DFT results

Calculations on the (100) surface of InAg3 in C2/m, #12 (slab thickness = 15.1 Å) with optB88-vdW yield a work function of 4.27 eV.
Calculations on an ultrathin sheet of NiCoAsI in P3m1, #156 (2 layers thick) with rev-vdW-DF2 yield a ⟨d_NN⟩ of 2.334 Å, a thickness d from the bottommost to the topmost atom of 10.02 Å and an average spacing between adjacent layers of 6.570 Å.
Calculations on the (110) surface of pyrite-type RuO2 (slab thickness = 5.1 Å) with PBEsol yield a calculated energy gap of 0.00 eV. As measured, bulk RuO2 (P42/mnm) has a band gap of 0 eV (a metal, no gap).
With LDA, we obtain for an ultrathin sheet of HfSSe in Cm, #8 (1 monolayer) an ionization energy of 5.90 eV.